First-principles data

manganese silicide (MnSi) (#198), fixed WSi cell; PBEsol; density of states within about 0.2 eV of the Fermi level 0.473 states/eV per atom; spin polarisation near the Fermi level -33.56 %; shear modulus (Hill average) 60.04 GPa; Young's modulus (Hill average) 133.4 GPa; elastic constant C11 139.7 GPa; elastic constant C12 15.97 GPa
copper tin phosphide Cu2SnP2 (#122); PBEsol; reflectance at 589 nm 52.99 %; refractive index at 589 nm 5.145; extinction coefficient at 589 nm 2.454; refractive index at 193 nm 1.434; extinction coefficient at 193 nm 2.395
vanadium ruthenium platinum silicide V2RuPt3Si4 (#115), under an applied pressure of 15 GPa; LDA; density of states within about 0.2 eV of the Fermi level 0.632 states/eV per atom; spin polarisation near the Fermi level 61.86 %; largest spin moment on one atom 0.596 μB
Co2Cu3Pt3 intermetallic (#6); r2SCAN; volume 13 Å³/atom
titanium vanadium oxide TiVO4 (#12); r2SCAN; largest spin moment on one atom 0.978 μB
Pd6AlBi intermetallic (#38); OFR2; density of states within about 0.4 eV of the Fermi level 0.465 states/eV per atom
Ni3Sn (Fm-3m); r2SCAN; volume 13 Å³/atom; vs experimental value: volume 13.37 Å³/atom (diffraction)
ZnAl4Sb4S (#160); MVS; mean electron mass 0.27 m_e